| formula | symmetry | case | method | remark | result | measured |
|---|---|---|---|---|---|---|
| MgSiO3 | Cm | -0.75% biaxial strain in the (100) plane | DFT (PBEsol) | - | average volume per atom 10 Å³/atom | unstrained MgSiO3 (Pbca): volume 10.40 Å³/atom (diffraction) |
| Mo2NbTi | P2/m, No. 10 | - | PET-OMAD-S (machine-learned potential) | - | average volume per atom 16 Å³/atom | - |
| Pb2STe | R-3m, No. 166 | - | DFT (PBEsol) | - | average volume per atom 29 Å³/atom | - |
| InLiO | C2/m, No. 12 | - | DFT (PBEsol) | - | ρ 4.699 g/cm3; mean nearest-neighbour (NN) spacing 1.972 Å; cell parameter a 6.353 Å; unit-cell parameter b 7.509 Å; unit cell dimension c 8.422 Å; conventional-cell β 104.2 ° | - |
| magnesium chromate | I4_1/amd, No. 141 | - | LAK | - | average electron effective mass 1.56 mₑ | - |
| K3NaCr2O8 | P-3m1 | - | DFT (PBE) | doubtful: it includes the strain energy of another functional's geometry | formation enthalpy -2.0 eV/atom | - |
| Pb2SSe | P3m1, No. 156 | - | TPSS | - | hole effective mass (harmonic mean over directions) 0.291 mₑ | - |
| C3NbTa2 | I4/mmm, No. 139 | [100]–[001] shear strain: +4.5% | DFT (PBE) | - | density of electronic states g(E) within roughly 0.2 eV on either side of the Fermi level 0.286 states/eV per atom; strain energy 12.68 meV per atom; shear stress σ_s 7.998 GPa | - |
| Hf3O8Zr | I-42m, No. 121 | -1.5% (100) biaxial strain | DFT (PBE) | - | average volume per atom 11 Å³/atom | - |
| tin | P4/nmm, No. 129 | - | PET-OMat-S (machine-learned potential) | - | highest zone-center phonon frequency of the computed cell 98.74 cm-1 | - |
| O12RuSr4V3 | Im-3m, No. 229 | - | PBE+U | - | formation enthalpy -2.7 eV/atom | - |
| Ge7Pb | P3m1, No. 156 | uniaxially strained by +3.6% along [1-100] | DFT (PBEsol) | - | density of electronic states g(E) within roughly 0.2 eV on either side of the Fermi level 0.150 states/eV per atom | - |